Within WC, the Ru-Co compound RuCo5 [Amm2] is found to have a density of states within about 0.2 eV of the Fermi level of 1.176 states/eV per atom, a spin polarisation near the Fermi level of -9.49 % and a largest spin moment on one atom of 1.695 μB.

Within MS2, the Zr-Fe compound Zr2Fe [I4/mcm] is found to have a density of states within about 0.2 eV of the Fermi level of 0.811 states/eV per atom.

SnSb2Te4 [I-4m2] (P = 4 GPa) was studied in DFT (LDA) (remark: doubtful), where its density of states within about 0.2 eV of the Fermi level equals 0.253 states/eV per atom.

IrPtS2Te2 [Cm] was studied in DFT (LDA), where its density of states within about 0.2 eV of the Fermi level equals 0.279 states/eV per atom.

Within DFT-PBEsol, FeSi [P213] (on the lattice of RuSi) is found to have a density of states within about 0.2 eV of the Fermi level of 0.899 states/eV per atom, a spin polarisation near the Fermi level of -71.63 %, a shear modulus (Hill average) of 69.05 GPa, a Young's modulus (Hill average) of 158.9 GPa, an elastic constant C11 of 141.2 GPa and an elastic constant C12 of 43.21 GPa. Experimentally, unstrained FeSi (P213) has a shear modulus of 116.5 GPa (ultrasonic interferometry with synchrotron X-rays), a Young's modulus of 310 GPa, a C11 of 316.7 GPa (single crystal, 300 K) and a C12 of 113 GPa (single crystal, 300 K).

Mn2SeTe [P-4m2] was studied in DFT-PBE (remark: not the ground state), where its density of states within about 0.2 eV of the Fermi level equals 0.516 states/eV per atom, its mean Fermi velocity equals 2.309 10⁵ m/s, its spin polarisation near the Fermi level equals -37.38 %, its largest spin moment on one atom equals 4.158 μB, its shear modulus (Hill average) equals 13.18 GPa and its Young's modulus (Hill average) equals 36.04 GPa.

Within DFT-PBEsol, the Co-Cu-Sn compound Co3Cu3Sn2 [Pmm2] is found to have a density of states within about 0.2 eV of the Fermi level of 0.902 states/eV per atom, a spin polarisation near the Fermi level of -39.31 % and a largest spin moment on one atom of 0.963 μB.

Within revPBE+SOC, B2 CoGa (-0.8% [111] uniaxial strain) is found to have a density of states within about 0.2 eV of the Fermi level of 0.603 states/eV per atom and a mean Fermi velocity of 2.544 10⁵ m/s.

Within PW91, platinum silicide (PtSi4) [P4/nbm] (remark: doubtful: the k-mesh, or the interpolation on it, may be too coarse) is found to have a density of states within about 0.2 eV of the Fermi level of 0.292 states/eV per atom.

Within DFT-PBEsol, a sheet of IrRuCl6 (+2% uniaxial strain along a shortest lattice vector) is found to have a density of states within about 0.2 eV of the Fermi level of 0.872 states/eV per atom, a spin polarisation near the Fermi level of -91.85 %, a largest spin moment on one atom of 0.637 μB, an energy relative to the unstrained cell of 0.751 meV/atom and a uniaxial stress, positive in tension of 0.531 N/m.

Within DFT (LDA), strontium copper phosphide (SrCuP) [P63/mmc] (remark: doubtful) is found to have a density of states within about 0.2 eV of the Fermi level of 0.109 states/eV per atom.

Within optB88-vdW, Cu2RhPt [P3m1] is found to have a density of states within about 0.2 eV of the Fermi level of 0.997 states/eV per atom, a spin polarisation near the Fermi level of -9.46 % and a largest spin moment on one atom of 0.323 μB.

vanadium tantalum nitride (VTa2N3) [P-6m2] was studied in DFT-PBEsol (remark: doubtful), where its density of states within about 0.2 eV of the Fermi level equals 0.079 states/eV per atom.

Within DFT (r2SCAN), CaCdGeSe3 [P-6] is found to have a density of states within about 0.2 eV of the Fermi level of 0.363 states/eV per atom.

the Co-Cu compound CoCu [P-6m2] was studied in DFT-PBE, where its density of states within about 0.2 eV of the Fermi level equals 1.005 states/eV per atom, its mean Fermi velocity equals 3.217 10⁵ m/s, its spin polarisation near the Fermi level equals -67.50 % and its largest spin moment on one atom equals 1.755 μB.

Within WC, the Pt-Pd-Ni compound PtPdNi2 [I4/mmm] (same cell size and shape as CoPdNi2) is found to have a density of states within about 0.2 eV of the Fermi level of 1.441 states/eV per atom, a mean Fermi velocity of 2.850 10⁵ m/s, a spin polarisation near the Fermi level of -55.56 % and a largest spin moment on one atom of 0.706 μB.

Within DFT-PBEsol, anatase IrO2 [I41/amd] is found to have a density of states within about 0.2 eV of the Fermi level of 0.592 states/eV per atom.

Within DFT (LDA), the Co-Ni-Zn-Sn compound CoNiZnSn [P4mm] (under biaxial strain of +2.4% in the (001) plane) is found to have a density of states within about 0.2 eV of the Fermi level of 0.713 states/eV per atom, a spin polarisation near the Fermi level of -3.67 % and a largest spin moment on one atom of 0.388 μB.

chromium iridium silicide (CrIr3Si4) [R3] was studied in DFT-PBEsol, where its density of states within about 0.2 eV of the Fermi level equals 0.645 states/eV per atom, its spin polarisation near the Fermi level equals 17.38 % and its largest spin moment on one atom equals 0.392 μB.

Hg5STe4 [R3m] was studied in DFT (r2SCAN), where its density of states within about 0.2 eV of the Fermi level equals 0.049 states/eV per atom.

Within DFT (r2SCAN), TaNb3As2P2 [Pmm2] (-1.2% [001] uniaxial strain) is found to have a density of states within about 0.2 eV of the Fermi level of 0.153 states/eV per atom, an energy relative to the unstrained cell of 1.581 meV/atom and a uniaxial stress, positive in tension of -2.456 GPa.

MoVS4 [P-6m2] (-0.5% biaxial strain in the (0001) plane) was studied in DFT (LDA), where its density of states within about 0.2 eV of the Fermi level equals 0.506 states/eV per atom and its largest spin moment on one atom equals 0.000 μB.

IrCo [R-3m] (+0.8% uniaxial strain along [11-20]) was studied in DFT (LDA) (remark: not the ground state), where its density of states within about 0.2 eV of the Fermi level equals 1.492 states/eV per atom, its mean Fermi velocity equals 3.785 10⁵ m/s, its spin polarisation near the Fermi level equals -4.84 %, its largest spin moment on one atom equals 1.287 μB, its energy relative to the unstrained cell equals 1.200 meV/atom and its uniaxial stress, positive in tension equals 3.999 GPa.

Within DFT-PBE, the Mg-Cd compound MgCd [Fd-3m] (same cell size and shape as LiCd) is found to have a density of states within about 0.2 eV of the Fermi level of 0.329 states/eV per atom and a mean Fermi velocity of 11.27 10⁵ m/s.

Within r²SCAN+rVV10, Sn2AsBr [Amm2] (at 1.5 GPa) (remark: doubtful) is found to have a density of states within about 0.2 eV of the Fermi level of 0.116 states/eV per atom.

the Ti-W-Ru compound TiWRu2 [P4/mmm] was studied in DFT (r2SCAN), where its density of states within about 0.2 eV of the Fermi level equals 0.669 states/eV per atom and its mean Fermi velocity equals 4.640 10⁵ m/s.

HfZr2CN2 [P-3m1] was studied in DFT (r2SCAN), where its density of states within about 0.2 eV of the Fermi level equals 0.273 states/eV per atom.

Within LAK, CoPtGeSi [P4mm] is found to have a density of states within about 0.2 eV of the Fermi level of 0.590 states/eV per atom and a mean Fermi velocity of 3.332 10⁵ m/s.

Within DFT-PBE, the Mn-Ni compound MnNi [R-3m] (same cell size and shape as MoNi) (remark: doubtful: the average over energy may be far from the value at the Fermi level itself, and can even change the other way) is found to have a density of states within about 0.2 eV of the Fermi level of 1.091 states/eV per atom.

Within WC, the Ru-Ir-Ni compound Ru2IrNi [Pmm2] is found to have a density of states within about 0.2 eV of the Fermi level of 1.189 states/eV per atom and a mean Fermi velocity of 3.115 10⁵ m/s.

Ti2TaPd3Si3 [Amm2] (+1.5% shear strain between [010] and [100]) was studied in DFT-PBEsol, where its density of states within about 0.2 eV of the Fermi level equals 0.479 states/eV per atom, its energy relative to the unstrained cell equals 1.297 meV/atom and its shear stress equals 1.887 GPa.

Within DFT (r2SCAN), L12 AuCu3 is found to have a density of states within about 0.2 eV of the Fermi level of 0.279 states/eV per atom and a mean Fermi velocity of 8.798 10⁵ m/s.